First-principles data

| Compound | Symmetry | System | Functional | Remark | Result | measured |
|---|---|---|---|---|---|---|
| Ba2SrMn2O8 | R-3m | (0001)-plane biaxial strain: -1.5% | HSE06 hybrid DFT | - | net moment 0.31 μB/atom | - |
| ZrAgZn2 | Fm-3m | - | HSEsol+SOC | - | density of states within about 0.2 eV of the Fermi level 0.363 states/eV per atom; mean Fermi velocity 6.548 10⁵ m/s | - |
| AgGaSe2O8 | C2/m | - | r²SCAN+D3(BJ)-ATM | - | energy of formation -0.92 eV/atom | - |
| HfCuSi2 | P4/nmm | (001)-plane biaxial strain: +1.2% | r2SCAN meta-GGA | without LO-TO splitting | top optical phonon 353 cm-1 | - |
| NaAcPb2S4 | I4/mmm | - | mTASK | - | hole mass (harmonic mean over directions) 0.191 m_e | - |
| ScZrRuCo | P4mm | -1.2% biaxial strain in the (100) plane | DFT (PBEsol) | - | volume 15.5 Å³/atom | - |
| Y3Co2Zn | P4/mmm | - | DFT (PBEsol) | - | volume 19.2 Å³/atom | - |
| La4AlGa3 | Cm | +1% biaxial strain in the (001) plane | HSE06 hybrid DFT | - | volume 29.1 Å³/atom | - |
| BaCaBi2O4I2 | Amm2 | - | r2SCAN meta-GGA | - | calculated band gap 3.35 eV | - |
| Ti2Se | P63/mmc | (0001)-plane biaxial strain: -3.6% | OFR2 | - | density of states within about 0.2 eV of the Fermi level 0.511 states/eV per atom; energy relative to the unstrained cell 32.22 meV/atom; mean in-plane stress, positive in tension -8.602 GPa | - |
| NbW | Pm-3m | - | DFT (PBEsol) | - | density of states within about 0.2 eV of the Fermi level 0.592 states/eV per atom; mean Fermi velocity 8.177 10⁵ m/s; Drude plasma energy (mean over directions) 8.363 eV; resistivity times mean free path, ρλ (mean over directions) 6.645 10⁻¹⁶ Ω m²; energy relative to the Cmmm structure 8.50 meV/atom | - |
| TaGeSi | C2/m | - | SevenNet-l3i5 (machine-learned potential) | - | energy of formation -0.20 eV/atom | - |
| Cd2ZnS2Te | P3m1 | - | PET-OMAD-S (machine-learned potential) | - | energy of formation -0.50 eV/atom | - |
| Mg2Be2SSe3 | P3m1 | - | TM | - | hole mass (harmonic mean over directions) 0.611 m_e | - |
| LiAg3TiSeS3 | R3m | - | PBEsol+U | - | mean electronic relative permittivity 6.295; long-wavelength refractive index (mean over directions) 2.509 | - |
| LaY2Cu3O6 | C2/m | - | DFT (PBEsol) | - | bulk modulus 122 GPa | - |
| PdIn2 | I4/mcm | - | HSE06 hybrid DFT | - | lowest optical phonon at the zone centre (negative if imaginary) 77.50 cm⁻¹ | - |
| KHCl2 | I4/mcm | - | r2SCAN meta-GGA | - | static permittivity 8.4 | - |
| ScVO4 | Cmcm | - | MN12-L | - | calculated band gap 3.76 eV | ScVO4 (I41/amd): optical gap 3.49 eV (77 K, lowest band of the luminescence excitation spectrum) |
| Ag3C3N3TeS2 | Cm | - | DFT-LDA | - | hole mass (harmonic mean over directions) 0.532 m_e; energy of mixing from AgCNS and AgCNTe in the R3m structure 2.810 meV/atom | - |
| rutile germanium dioxide | - | ε = +1.6% along [001], all other strain components zero | r2SCAN meta-GGA | - | mean distance to the nearest neighbour 1.898 Å; shortest distance from Ge to its first shell of neighbours 1.898 Å; longest distance from Ge to its first shell of neighbours 1.910 Å | - |
| YScIn2N4 | I4/mmm | - | HSE06 hybrid DFT | - | calculated band gap 0.94 eV | - |
| MgAuZn2 | I4/mmm | - | DFT (PBEsol) | - | elastic constant C13 79.65 GPa; elastic constant C33 118.7 GPa; elastic constant C44 50.11 GPa; Drude plasma energy (mean over directions) 6.787 eV; Drude plasma energy (in the basal plane) 7.353 eV; Drude plasma energy (along c) 5.485 eV | - |
| rhombohedral potassium niobate | R3m | (10-10)-plane biaxial strain: +1% | r2SCAN meta-GGA | - | lowest optical phonon at the zone centre (negative if imaginary) 126.0 cm⁻¹; mean lattice thermal conductivity at 300 K 8.457 W/(m K); lattice thermal conductivity across the c axis at 300 K 8.578 W/(m K); lattice thermal conductivity along the c axis at 300 K 8.213 W/(m K); mean lattice thermal conductivity at 300 K with a single isotope of each element 8.501 W/(m K) | unstrained KNbO3 (orthorhombic, Amm2): thermal conductivity 4 W/(m K) |
| SnPt4S3Se7 | P3m1 | - | GFN1-xTB (tight binding) | - | lowest optical phonon at the zone centre (negative if imaginary) -174.9 cm⁻¹ | - |
| RuRh2Pt | P4/mmm | - | r2SCAN meta-GGA | - | volume 14.0 Å³/atom | - |
| LaCo2In2B | P4/mmm | - | PET-OMat-S (machine-learned potential) | without LO-TO splitting | top optical phonon 415 cm-1 | - |
| AgCuGa4 | P4/mmm | - | MACE-MPA-0 (machine-learned potential) | without LO-TO splitting | top optical phonon 182 cm-1 | - |
| Hf2PdCu3 | P4mm | - | r2SCAN meta-GGA | - | density of states within about 0.2 eV of the Fermi level 0.398 states/eV per atom; Drude plasma energy (mean over directions) 3.268 eV; Drude plasma energy (in the basal plane) 3.797 eV; Drude plasma energy (along c) 1.794 eV; resistivity times mean free path, ρλ (mean over directions) 21.59 10⁻¹⁶ Ω m²; resistivity times mean free path, ρλ (in the basal plane) 15.59 10⁻¹⁶ Ω m² | - |
| SrCu3S4 | Cmmm | - | r²SCAN+D3(BJ)-ATM | - | volume 21.4 Å³/atom | - |
| HfPb2GeO8 | Imm2 | - | PET-OMat-S+D3(BJ) (machine-learned potential) | - | bulk modulus 163 GPa | - |
| ZrMoN2 | P312 | - | HSE06 hybrid DFT | - | volume 10.9 Å³/atom | - |